Ta2LiNaO6 (space group R3)
functional: PW91
hole mass (harmonic mean over directions): 2.380 m_e

orthorhombic PtSi (space group Pnma)
functional: DFT-LDA
density of states within about 0.2 eV of the Fermi level: 0.224 states/eV per atom

FeNiSi2 (space group Pmn21), (010) surface, 15.9 Å film
functional: DFT-LDA
remark: doubtful
work function: 4.95 eV

ZnSiPAs (space group R3m), (11-20) surface, 9.7 Å film
functional: DFT (PBEsol)
density of states within about 0.2 eV of the Fermi level: 0.244 states/eV per atom

Sn3MgSe4 (space group Pm-3m)
functional: WC
transverse speed of sound in a polycrystal: 2.320 km/s
elastic Debye temperature: 260.3 K

Pb5S3SeTe (space group R3m), (11-20) slab, 8.6 Å film
functional: DFT (PBE)
calculated band gap: 1.18 eV

Au (space group Fm-3m)
functional: PBE+D3(BJ)
density of states within about 0.4 eV of the Fermi level: 0.303 states/eV per atom

SnGe (space group R-3m), neutral oxygen interstitial (O_i), 28-atom cell
functional: SCAN
density of states within about 0.4 eV of the Fermi level: 0.060 states/eV per atom

Hf2ZrTiO8 (space group Pmm2)
functional: DFT (PBE)
formation energy: -3.32 eV/atom

NbTaLi2O6 (space group R-3)
functional: SevenNet-0 (machine-learned potential)
elastic Debye temperature: 555.5 K

ZrHfN2 (space group P4/mmm), (110) surface, 9.0 Å film
functional: DFT (PBEsol)
density of states within about 0.2 eV of the Fermi level: 0.396 states/eV per atom

SnCs2BrI5 (space group I4mm), niobium incorporated on the tin sublattice (NbSn), 1 in 4
functional: r2SCAN meta-GGA
lattice constant a: 8.330 Å
lattice constant c: 11.54 Å
mean distance from the doped site to its 6 nearest neighbours: 2.779 Å
change in volume per atom: -0.838 %

GeSi5 (space group Imm2), (100) slab, 7.8 Å film, hydrogen-capped
functional: DFT (PBE)
ionization potential: 4.73 eV

AlTc2 (space group I4/mmm), neutral aluminum-site vacancy (VAl), 27-atom cell, Al-rich
functional: AM05
remark: doubtful: it includes the strain energy of another functional's geometry
formation energy: 3.66 eV

chalcopyrite GaAgS2, (110) slab, 8.0 Å film
functional: HSE06@PBE
electron affinity: 3.99 eV

GeBi2Te4, neutral Ge-on-Bi antisite (site 1 of 2) in a sheet, 28-atom cell
functional: DFT-LDA
remark: doubtful
work function: 5.42 eV

In2AlP3 (space group Cc), (010) surface, 7.0 Å film
functional: PET-OMAD-S (machine-learned potential)
surface energy: 0.69 J/m2

rock-salt SnTe (space group Fm-3m), (001) surface, 15.7 Å film
functional: HSEsol
calculated band gap: 0.50 eV
observed: bulk SnTe (NaCl type, Fm-3m): band gap = 0.18 eV (300 K)

B2 NiAl (space group Pm-3m), (110) surface, 12.1 Å film
functional: DFT (PBE)
work function: 4.58 eV
observed: work function = 4.8 eV (single crystal, (110) face)

BiSb3Se3Te3 (space group Pm)
functional: r2SCAN+D3(BJ)
calculated band gap: 0.27 eV

MgLa2TiO6 (space group P21/c), (010) surface, 5.6 Å film
functional: revPBE
electron affinity: 1.58 eV

MoSnS4 (space group Pmmn)
functional: optB88-vdW
density of states within about 0.4 eV of the Fermi level: 0.364 states/eV per atom

HgCdAsI (space group R3m), (11-20) slab, 9.2 Å film
functional: DFT-LDA
ionization potential: 5.53 eV

alpha-GeSe (space group Pnma), 2D slab, 2 layers
functional: DFT-LDA
ionization potential: 4.45 eV
observed: GeSe (orthorhombic layered, Pnma): ionisation energy = 5.48 eV (XPS)